DFT results

G0W0 from r²SCAN gives BN (boron nitride) (P63mc, #186) a calculated least direct gap by G0W0 with spin-orbit coupling of 10.04 eV and a calculated excess of the least direct gap over the band gap by G0W0 with spin-orbit coupling of 2.24 eV.
r²SCAN predicts that TiCrB2 (Pmc21, #26) has a volume of 9.3 Å³ per atom.
r²SCAN+rVV10 predicts that TiRuTeO7 (P21212, #18) has a density of 5.98 g/cm³, an energy above competing phases of 25 meV/atom, a cohesive energy of 5.17 eV/atom and a states at Fermi level of 0.17 per eV per atom.
r²SCAN gives a (001)-oriented surface of Ti4Cr2InGe (P-4m2, #115) a surface energy of 1.85 J/m².
r²SCAN+U predicts that KCuCl3 (potassium copper trichloride) (P42/mbc, #135) has a density of 2.93 g/cm³ and an energy above competing phases of 27 meV/atom. In the lab, KCuCl3 (monoclinic, P21/c) shows a density of 2.86 g/cm³.
r²SCAN predicts that NbWCo2 (R3m) has a largest atomic moment of 1.90 μB, a magnetisation of 0.02 T, a size of the spin polarisation at Fermi level of 1 % and a lead of parallel spins over the best other order of -5 meV per magnetic atom.
PBEsol+DMFT at 600 K with a fixed double counting predicts that Mn3BC (Cmcm) (double counting: fixed, bands: pbesol, kelvin: 600) has a magnetic ions' share of the states at the poorer edge of the gap by DMFT, taken as 0 if there is no gap or a wide band sets it of 0.00 %.
optB88-vdW predicts that BaTi2Te4 (P2/m, #10) has a density of 5.38 g/cm³, an energy above competing phases of 124 meV/atom and a states at Fermi level of 0.49 per eV per atom.
r²SCAN gives Cs2NaAlF6 (Fm-3m, #225) a density of 4.49 g/cm³ and a cohesive energy of 4.56 eV/atom.
r²SCAN+U gives Cu2FeF6 (P21/c) a largest atomic moment of 3.47 μB and a lead of parallel spins over the best other order of -18 meV per magnetic atom.
SCAN predicts that LiB2C5N (Pnma) has a magnetic moment of 0.00 μB per atom.
HSE predicts that SrLa2MnAl2O9 (P4/nmm, #129) has a magnetic moment of 0.00 μB per atom.
r²SCAN predicts that TiSiB (Pmmm, #47) has a formation energy of -0.70 eV per atom.
r²SCAN predicts that CaRuSb2Te6 (P2/m) has a volume of 32.0 Å³ per atom.
r²SCAN gives YScO2 (R-3m, #166) a density of 4.43 g/cm³, an energy above competing phases of 192 meV/atom, a cohesive energy of 6.49 eV/atom and a states at Fermi level of 0.17 per eV per atom.
r²SCAN+rVV10 gives Mn2Au3Sb3 (I-4m2, #119) a largest atomic moment of 4.28 μB, a magnetisation of 0.54 T, a size of the spin polarisation at Fermi level of 34 % and a lead of parallel spins over the best other order of 23 meV per magnetic atom.
r²SCANh predicts that Gd2Nb2O7 (Fd-3m, #227) has a calculated least direct gap of 1.31 eV and a density of 7.25 g/cm³.
r²SCAN gives Ta7Re3Au (I4mm) a bulk modulus of 247 GPa.
HSE gives Y3Al5O12 (YAG) (Pm, #6) a calculated band gap of 6.75 eV. In the lab, Y3Al5O12 (Ia-3d) shows an optical gap of 6.5 eV (295 K, absorption onset).
r²SCAN+rVV10 gives the (21-30) surface of Cs2SrCdI6 (P-3m1) (remark: perhaps lowered by a distortion) a surface energy of 0.15 J/m².
GGA-PBEsol gives a (11-20)-oriented surface of Cr2Ru3Al (P-3m1, #164) a work function of 4.96 eV.
r²SCAN predicts that Zr2VAl3 (R-3m, #166) has a shear modulus of 94 GPa and a Young's modulus of 224 GPa.
r²SCAN with spin-orbit coupling in second variation predicts that BiCrO3 (C2/c) has an orbital moment of the most magnetic atom in r2SCAN of -0.035 μB.
r²SCAN gives TiW2CoB3 (Cmcm) a shear modulus of 225 GPa and a Young's modulus of 547 GPa.
r²SCAN gives CdTeS3 (P21/c) a magnetic moment of 0.00 μB per atom.
r²SCAN+rVV10 predicts that Th4AuAs3 (R-3m, #166) has a bulk modulus of 104 GPa.
r²SCAN+D4 predicts that ScOBr (scandium oxybromide) (Pmmn, #59) has a magnetic moment of 0.00 μB per atom.
r²SCAN+U gives V2O3 (vanadium sesquioxide) (P-1, #2) a bulk modulus of 192 GPa. Experimentally, V2O3 (R-3c) has a bulk modulus of 197 GPa (powder, synchrotron X-ray diffraction in helium to 18.9 GPa).
r²SCAN predicts that Au2InSn2Si3 (R-3m, #166) has a formation energy of -0.03 eV per atom.
r²SCAN+U+rVV10 predicts that Rb7Mn2I11 (C2) (remark: the magnetic order is undecided) has a largest atomic moment of 4.65 μB, a magnetisation of 0.00 T and a lead of parallel spins over the best other order of 0.0 meV per magnetic atom.
r²SCAN predicts that Sc3Ga2 (P-3m1, #164) has a density of 4.19 g/cm³, an energy above competing phases of 221 meV/atom, a cohesive energy of 3.97 eV/atom and a states at Fermi level of 1.10 per eV per atom.
HSE predicts that Co2GeS4 (I-4) has a calculated least direct gap of 2.02 eV.